Zn$_{2}$Ni$_{4}$Sc$_{3}$ [#12] was studied in r2SCAN, where its formation energy equals -0.41 eV/atom.
Ag$_{3}$Au$_{2}$ [#166] was studied in LDA, where its DOS near E$_{F}$ (about ±0.2 eV) equals 0.268 states/eV per atom.
Within r2SCAN+rVV10, Mo$_{2}$W$_{2}$Se$_{3}$Te$_{5}$ [#156] is found to have a calculated band gap E$_{g}$ of 0.70 eV.
NaLaSeSO$_{8}$ [#156] (same cell size and shape as LaAgSeSO$_{8}$) was studied in HSE06, where its calculated band gap E$_{g}$ equals 5.89 eV.
Experiment gives unstrained CdCN2 (R-3m) a volume of 13.10 Å³/atom (diffraction). cadmium cyanamide [#166] (under biaxial strain of -0.8% in the (0001) plane) was studied in vdW-DF3-opt1, where its volume equals 13.0 Å³ per atom.
Within PBEsol, AlFe$_{2}$Ti [#123] (under biaxial strain of -1.5% in the (100) plane) is found to have a frequency of the lowest Γ-point optical mode (negative values denote imaginary frequencies) of 204.4 cm⁻¹.
Within PBEsol, PbFCl-type BaFI is found to have an average electron effective mass of 0.46 m0.
BiCaCsBr$_{6}$ [#162] was studied in PET-OMAD-S (machine-learned potential), where its K$_{0}$ equals 8 GPa.